Computed values

tetragonal AuMn2 [No. 139] was studied in r2SCAN, where its volume per atom equals 15.6 Å³ per atom. In the lab, it shows a volume of 15.76 Å³/atom (diffraction).